Computed values

When MoO3 (Pnma) is measured, the band gap is 2.8 eV (powder, diffuse reflectance). Calculations on MoO3 [P1, triclinic] with HSE yield a calculated max. energy gap near EF of 2.738 eV and a calculated E_LUMO − E_HOMO of 2.738 eV.